- tetragonal InScN2 [P4/mmm, no. 123], -1% [100] uniaxial strain: GW (G0W0@PBEsol) calculated electronic band gap 1.10 eV
- trigonal GaCuO2 [P3m1, no. 156], under biaxial strain of -0.5% in the (0001) plane: DFT-LDA calculated electronic band gap 0.00 eV [observed: unstrained GaCuO2 (delafossite): optical gap 3.6 eV (direct absorption edge)]
- GaSbSTe2, ultrathin sheet: GGA-PBE density of states within about 0.2 eV of the Fermi energy 0.329 states/eV per atom
- cubic LaS [Fm-3m, no. 225], in the LaSe lattice: GGA-PBE elastic stiffness c44 19.23 GPa, Poisson's ratio (Voigt–Reuss–Hill average) 0.256, aggregate compressional wave velocity VP 4.117 km/s, isotropic aggregate VS 2.357 km/s, Debye temperature from elastic constants 254.7 K [observed: unstrained LaS (NaCl type, Fm-3m): Debye temperature 276 K (calorimetric, from specific heat at helium temperatures)]
- zeta-Zn13Fe: GGA-PBE density of states within about 0.4 eV of the Fermi energy 0.312 states/eV per atom, DOS spin polarization near EF -14.34 %, max. atomic spin moment ms 0.831 μB
- trigonal ReMo2S6 [P3m1, no. 156]: GGA-PBEsol density of states within about 0.2 eV of the Fermi energy 0.420 states/eV per atom, DOS spin polarization near EF 7.97 %, max. atomic spin moment ms 0.178 μB
- Mo5Ag2 [Fmmm]: EAM (force field) softest optical mode frequency at q = 0 (negative if unstable) 36.64 cm^-1
- zinc-blende GaN [F-43m], at 4.5 GPa: DFT-LDA mean high-frequency relative permittivity 5.637 [observed: GaN (zinc blende, F-43m) at ambient pressure: electronic permittivity 5.35 (single crystal, 300 K)]
- bcc Ta, +2.4% [110] uniaxial strain: BLYP V/N 18.9 Å³ per atom [observed: unstrained Ta (Im-3m): volume 18.06 Å³/atom (diffraction)]
- trigonal Zn2HgSeTe2 [P3m1, no. 156], under biaxial strain of +1.5% in the (10-10) plane: r2SCANh calculated Eg (direct) 0.871 eV
- hexagonal Al2SeS [P-6m2, no. 187]: HSE calculated Eg (direct) 3.132 eV
- antiperovskite ZnMn3C [Pm-3m, no. 221], ferromagnetic order: GGA-PBE net spin moment 1.39 Bohr magnetons per atom [observed: ZnMn3C (perovskite, Pm-3m): saturation moment per atom 0.6 μB]